First-principles data

compound  symmetry  system  expt.  functional  remark  result
tetragonal LaNiSi  I4$_1$md  (110)-oriented surface, 7.3 Å thick  -  r2SCAN  -  density of states within about 0.2 eV of the Fermi level 0.636 states/eV per atom
KBr  Pm-3m  Se substituting for Br, 1 in 16  -  LDA  doubtful: it includes the strain energy of another functional's geometry  substitution energy 3.44 eV
fluorite CdF$_2$  -  (110)-oriented surface, 15.2 Å thick  bulk CdF2 (Fm-3m): smallest direct gap = 8.7 eV  PBE0@PBE  -  calculated smallest direct gap 5.998 eV
monoclinic MgBe$_3$O$_4$  Cm  -  -  MACE-MPA-0 (machine-learned potential)  -  lowest optical phonon at the zone centre (negative if imaginary) 208.9 cm⁻¹
A-type Y$_2$O$_3$  P$\bar{3}$m1  (0001)-oriented surface, 17.3 Å thick  Y2O3 (cubic, Ia-3): mean surface energy = 1.66 J/m² (surface enthalpy)  WC  doubtful: it includes the strain energy of another functional's geometry  surface energy 0.85 J/m²
rhombohedral InGaAsSb  R3m  -  -  PET-OMat-S (machine-learned potential)  -  energy of formation -0.12 eV per atom
tetragonal In$_5$P$_2$As$_2$Sb  I$\bar{4}$m2  -  -  PET-MAD-S 1.6 (machine-learned potential)  -  elastic constant C44 34.28 GPa; Poisson's ratio (Hill average) 0.305; Vickers hardness (empirical estimate) 3.791 GPa; longitudinal speed of sound in a polycrystal 4.114 km/s; transverse speed of sound in a polycrystal 2.179 km/s; elastic Debye temperature 237.4 K
trigonal ZrTe$_2$  P$\bar{3}$m1  ultrathin sheet, 1-layer  -  PBEsol  -  density of states within about 0.2 eV of the Fermi level 0.351 states/eV per atom
TaGe2  -  (0001) film, about 9 Å thick  -  rSCAN  -  calculated band gap 0.00 eV
γ-ZnCl$_2$  -  ultrathin sheet, 5L  -  vdW-DF-cx  -  ionization potential 7.69 eV
GeSe$_2$  -  ultrathin sheet  -  LDA  -  calculated gap between filled and empty levels 0.000 eV
tetragonal Ag$_3$ClF$_2$  I4/mmm  -  -  SCAN  doubtful: it includes the strain energy of another functional's geometry  energy of formation -0.92 eV per atom
hexagonal NbP  P$\bar{6}$m2  (11$\bar{2}$0)-oriented surface, 8.2 Å thick  -  PBEsol  -  surface energy 2.62 J/m²
orthorhombic Ge$_2$N$_2$O  Cmc2$_1$  -  volume = 13.68 Å³/atom (diffraction)  SevenNet-l3i5 (machine-learned potential)  -  volume 14.2 Å³ per atom
hexagonal Sc$_2$AgTiN$_4$  P$\bar{6}$m2  -  -  PBE  -  density of states within about 0.4 eV of the Fermi level 0.209 states/eV per atom
cubic Sn$_3$PbF$_8$  Pm$\bar{3}$m  -  -  WC  -  mean electron mass 0.67 electron masses
CuCrS2  R3m  neutral S interstitial, 28-atom cell  -  PBEsol  -  net spin moment of the cell 21 μB; largest spin moment on one atom 2.798 μB
trigonal Ta$_2$SeS$_3$  P3m1  -  -  LDA  doubtful: it includes the strain energy of another functional's geometry  energy of formation -1.11 eV per atom
CdO  -  sheet  -  HSE06  -  electron affinity 3.83 eV
monoclinic VMoGe$_4$  P2$_1$/m  (010)-oriented surface, 6.9 Å thick  -  PBE  -  work function 4.50 eV
orthorhombic Sb$_2$S$_2$BrI  Pmn2$_1$  ultrathin sheet, 1-layer  -  r2SCAN+rVV10  -  ionization potential 5.88 eV
rhombohedral GeSe  -  -  GeSe (Pnma): volume = 22.91 Å³/atom (diffraction)  PBEsol  -  volume 21.8 Å³ per atom
monoclinic TaSnS$_4$  P2/m  Ta$_{Sn}^{×}$, cell size N$_{atoms}$ = 24  -  optB88-vdW  -  density of states within about 0.4 eV of the Fermi level 0.299 states/eV per atom
trigonal K$_2$PtSi$_2$  P$\bar{3}$m1  (11$\bar{2}$0)-oriented surface, 5.7 Å thick  -  PBEsol  doubtful: it includes the strain energy of another functional's geometry  surface energy 0.23 J/m²